{"compound": "tetragonal CePdCuGe2", "space_group": "I-4m2", "method": "DFT-r2SCAN", "V/N [Å³ per atom]": 18}
{"compound": "cubic SrCu3Rh4O12", "space_group": "Im-3", "method": "r2SCAN+U", "V/N [Å³ per atom]": 10}
{"compound": "orthorhombic CaLaGaGe", "space_group": "Amm2", "method": "DFT-r2SCAN", "V/N [Å³ per atom]": 26}
{"compound": "MoIrSi", "space_group": "Pnma", "method": "DFT-r2SCAN", "V/N [Å³ per atom]": 14}
{"compound": "triclinic C5H9N3S", "space_group": "P-1", "method": "r2SCAN+rVV10", "V/N [Å³ per atom]": 10, "experiment": "volume = 10.62 Å³/atom (298 K, diffraction)"}
{"compound": "BaCa2MoO6", "space_group": "R-3", "method": "DFT-r2SCAN", "V/N [Å³ per atom]": 17}
{"compound": "tetragonal Ti5Sb8", "space_group": "I4_122", "method": "DFT-r2SCAN", "V/N [Å³ per atom]": 21}
{"compound": "tetragonal PbBiO2I", "space_group": "I4mm", "method": "DFT-r2SCAN", "V/N [Å³ per atom]": 23}